Simulation summary

HSE06 hybrid DFT gives ZrTiRu intermetallic (space group I4mm) (remark: doubtful: it includes the strain energy of another functional's geometry) a formation energy of -0.5 eV per atom.

r2SCAN meta-GGA predicts that TaNO (space group I4_1md) ((001) in-plane biaxial strain of +1.5%, no out-of-plane cell relaxation) has a static dielectric constant of 43.

HSE06 hybrid DFT predicts that PtLi2In intermetallic (space group P4/mmm) has a theoretical band gap of 0.0 eV.

DFT (PBEsol) predicts that Ga2ZnSTeSe2 (space group P1) has a formation energy of -0.6 eV per atom.

PET-MAD-S 1.6 (machine-learned potential) gives SnSi5As8 (space group Pm) (remark: without LO-TO splitting) a highest zone-center phonon frequency of 436 cm⁻¹.

mBEEF predicts that the calcium cobalt fluoride CaCoF6 (space group R-3m) (cell parameters taken from BaCoF6) has a theoretical band gap of 0.8 eV.

PET-OMat-S (machine-learned potential) gives Fe7Al2 (space group P-3m1) a lowest optical phonon at the zone centre (negative if imaginary) of 132.4 cm⁻¹.

HSE06 hybrid DFT predicts that SrZrCo2 (space group P4/mmm) has a theoretical band gap of 0.0 eV.

HSE06 hybrid DFT predicts that Y5Zn intermetallic (space group P4/mmm) has a density of states within about 0.4 eV of the Fermi level of 1.117 states/eV per atom.

r2SCAN meta-GGA predicts that Sr2OsGa intermetallic (space group R3m) has a formation energy of -0.1 eV per atom.

r2SCAN meta-GGA predicts that the calcium scandium zirconium oxide CaSc2ZrO6 (space group R-3) (remark: without LO-TO splitting) has a highest zone-center phonon frequency of 699 cm⁻¹.

DFT (PBEsol) gives Ti2CO (space group P4/mmm) a density of states within about 0.2 eV of the Fermi level of 0.435 states/eV per atom and a mean Fermi velocity of 5.722 10⁵ m/s.

PET-OMAD-S+D3(BJ) (machine-learned potential) predicts that ordered Hg0.25Cd0.75Se0.25Te0.75 (space group P3m1) has a lowest optical phonon at the zone centre (negative if imaginary) of 12.95 cm⁻¹.

optB86b-vdW predicts that Sc2SiGeO7 (space group Cm) (remark: doubtful) has a hole mass (harmonic mean over directions) of 2.878 m_e.

DFT (PBEsol) predicts that the rubidium silver niobium oxide Rb2AgNbO4 (space group I-42m) has a density of 4.512 g/cm³, a mean distance to the nearest neighbour of 2.132 Å, a lattice constant a of 5.128 Å, a lattice constant c of 12.20 Å and a mean distance from the Ag site to its 4 nearest neighbours of 2.369 Å.

r2SCAN meta-GGA gives ordered Mg0.5Zn0.25Cd0.25Te (space group Pm) a hole mass (harmonic mean over directions) of 0.396 m_e, a highest zone-centre vibration of the computed cell of 262.4 cm⁻¹ and an energy of mixing from MgCdTe2 and MgZnTe2 in the Pmn21 structure of 3.648 meV/atom.

r2SCAN+D3(BJ)+SOC gives BaMg2AgZn intermetallic (space group I4mm) a density of states within about 0.2 eV of the Fermi level of 0.660 states/eV per atom.

PET-OMAD-S (machine-learned potential) gives Mg2YSi2 (space group P4/mmm) (+1.6% biaxial strain in the (001) plane) an energy relative to the unstrained cell of 4.831 meV/atom and a mean in-plane stress, positive in tension of 2.361 GPa.

SevenNet-0 (machine-learned potential) predicts that ordered CdS0.25Se0.5Te0.25 (space group Cm) has a formation energy of -0.6 eV per atom.

HSE12s gives Y2MgAl intermetallic (space group P4/mmm) a density of states within about 0.2 eV of the Fermi level of 0.505 states/eV per atom, a mean Fermi velocity of 4.099 10⁵ m/s, a shear modulus (Hill average) of 36.86 GPa, a Young's modulus (Hill average) of 90.06 GPa, an elastic constant C11 of 79.72 GPa and an elastic constant C12 of 39.55 GPa.

DFT-LDA gives La2Ba2O2SeS2 (space group C2/m) an energy of mixing from Ba2La2O2S3 and Ba2La2O2Se3 in the C2/m structure of 19.49 meV/atom.

DFT (PBEsol) predicts that Ba2Ag8ZnHg (space group P-6m2) has a density of 8.863 g/cm³, a mean distance to the nearest neighbour of 2.865 Å, a lattice constant a of 5.834 Å, a lattice constant c of 8.920 Å and a mean distance from the Ba site to its 18 nearest neighbours of 3.571 Å.

TM predicts that ZnZrTa intermetallic (space group Cmme) has a density of states within about 0.2 eV of the Fermi level of 0.921 states/eV per atom.

HSEsol gives ordered In0.2Al0.8N (space group Imm2) a theoretical smallest direct gap of 3.397 eV. In the lab, In0.2Al0.8N (alloy, P63mc) shows a band gap of 4.44 eV (film, in the basal plane, 300 K, spectroscopic ellipsometry).

GFN1-xTB (tight binding) gives 8H-SiC (P = 2 GPa) a volume of 11 Å³ per atom. When SiC (8-layer polytype, P63mc) at ambient pressure is measured, the volume is 10.34 Å³/atom (diffraction).

r2SCAN meta-GGA gives the ruthenium cobalt lead oxide RuCoPbO6 (space group P312) (P = 4 GPa) a volume of 11 Å³ per atom.

r2SCAN+SOC gives HgZnSe2 (space group Pmc21) a volume of 26 Å³ per atom.

HSE06 hybrid DFT gives ordered ZnSe0.25S0.5Te0.25 (space group I-4) ((100) biaxial strain, ε = -2%) a theoretical smallest direct gap of 2.566 eV.

PET-OMat-S (machine-learned potential) gives the scandium zirconium nitride ScZrN (space group P-6m2) (remark: without LO-TO splitting) a highest zone-center phonon frequency of 527 cm⁻¹.

PET-OMAD-S (machine-learned potential) predicts that CrB-type ScSi (space group Cmcm) has a volume of 18 Å³ per atom.

DFT-LDA predicts that CdRbClBr2 (space group P2_1/m) ((001) biaxial strain, ε = +0.75%) has a volume of 30 Å³ per atom.

r2SCAN+D3(BJ)-ATM gives Nb5Bi intermetallic (space group Cmmm) a density of states within about 0.4 eV of the Fermi level of 0.753 states/eV per atom.